First-principles data

rhombohedral vanadium diboride (VB2) (R-3m, rhombohedral) / SevenNet-0 (machine-learned potential) / frequency of the lowest Γ-point optical mode (negative values denote imaginary frequencies) 176.1 cm^-1
tetragonal CuScS2 (I-42d, tetragonal) / DD-PBE0 / computed direct band gap 2.288 eV; vs experimental value: CuScS2 (P3m1): smallest direct gap = 2.3 eV (optical absorption)
tetragonal CuAgZnGeS4 (I-4, tetragonal) / PBEsol+D3(BJ) / conduction-band effective mass 0.12 m₀
tetragonal YNiGe (P4/nmm, tetragonal) / PBEsol+DMFT / computed band gap 0.00 eV
rhombohedral ZrTi3S8 (R-3m, rhombohedral) / DFT (LDA) (remark: doubtful: the cell and its end members may not have kept one structure) / mixing enthalpy with respect to Fd-3m TiS2 and Fd-3m ZrS2 10.29 meV per atom
orthorhombic V2BC (Amm2, orthorhombic) / DFT (r2SCAN) (remark: without LO-TO splitting) / highest-frequency Γ mode without LO–TO splitting 666 cm^-1
orthorhombic CsVTe3 (C2221, orthorhombic) / DFT-PBEsol / mean atomic volume 32.4 Å^3/atom
cubic TaIrTiAl (F-43m, cubic) / OFR2 (remark: not the ground state) / DOS within ~0.2 eV of E_F 0.381 states/eV per atom / ⟨v_F⟩ 2.524 10⁵ m/s / spin polarisation of the electronic states near the Fermi level -10.82 % / largest single-site spin moment (m_max) 1.528 μB
orthorhombic ZnHOF (Pmn21, orthorhombic) / DFT (r2SCAN) / static k value 9.1
orthorhombic TiMo5CuAg (Pmm2, orthorhombic) / DFT-PBEsol / DOS within ~0.2 eV of E_F 1.105 states/eV per atom / Voigt–Reuss–Hill shear modulus 78.13 GPa / Hill-averaged Young's modulus 209.6 GPa / ν_H 0.341 / polycrystalline longitudinal elastic wave velocity v_l 5.789 km/s / S-wave velocity of the polycrystalline material 2.842 km/s
In2CrN3 (C2/m) / PBEsol+SOC / largest single-site spin moment (m_max) 2.830 μB / magnitude of the largest atomic orbital magnetic moment 0.037 μB
fluorite-type strontium chloride, -1.6% uniaxial strain along [110] / rVV10 / mean atomic volume 28.3 Å^3/atom; vs experimental value: unstrained SrCl2 (Fm-3m): volume = 28.23 Å³/atom (diffraction)
rhombohedral Ga4Al3P4As3 (R3m, rhombohedral) / hybrid DFT (HSE06) (remark: doubtful: it includes the strain energy of another functional's geometry) / E_form -0.56 eV per atom
SnSi5C2 (Amm2) / DFT (r2SCAN) (remark: without LO-TO splitting) / highest-frequency Γ mode without LO–TO splitting 738 cm^-1
monoclinic GeHfO4 (P21/c, monoclinic) / PET-OMAD-S+D3(BJ) (machine-learned potential) / frequency of the lowest Γ-point optical mode (negative values denote imaginary frequencies) 58.17 cm^-1 / direction-averaged lattice contribution to the thermal conductivity at 300 K 6.562 W m-1 K-1 / direction-averaged lattice contribution to the thermal conductivity at 300 K with every element isotopically pure 6.616 W m-1 K-1
rhombohedral Zr2Mo3Ir (R-3m, rhombohedral), +3% shear strain between [11-20] and [1-100] / PET-MAD-S 1.6 (machine-learned potential) (remark: without LO-TO splitting) / highest-frequency Γ mode without LO–TO splitting 296 cm^-1
tetragonal V2In (I4/mmm, tetragonal) / hybrid DFT (HSE06) / frequency of the lowest Γ-point optical mode (negative values denote imaginary frequencies) 164.6 cm^-1
rhombohedral NaAgF6 (R-3, rhombohedral), -1% uniaxial strain along [1-100] / DFT (r2SCAN) / frequency of the lowest Γ-point optical mode (negative values denote imaginary frequencies) 92.92 cm^-1 / ε_∞ (isotropic average) 2.727 / polarization-averaged long-wavelength refractive index 1.651
orthorhombic K2Li2TiTe4 (C222, orthorhombic) / rev-vdW-DF2 (remark: doubtful) / conduction-band effective mass 1.32 m₀
monoclinic Al3GaS2Se4 (Cm, monoclinic) / DFT-PBEsol / ε_∞ (isotropic average) 5.113 / polarization-averaged long-wavelength refractive index 2.261
HfV2PtS8 (C2/m) / DFT-PBEsol / computed band gap 0.00 eV
orthorhombic NbNi2Si2 (Fmmm, orthorhombic) / LDA (VWN) / DOS within ~0.4 eV of E_F 0.564 states/eV per atom
orthorhombic MgVO3 (Cmcm, orthorhombic), +0.8% biaxial strain in the (100) plane / DFT (r2SCAN) (remark: without LO-TO splitting) / highest-frequency Γ mode without LO–TO splitting 981 cm^-1
tetragonal Mo4Ag (I4/m, tetragonal) / r2SCAN+SOC / mean atomic volume 16.0 Å^3/atom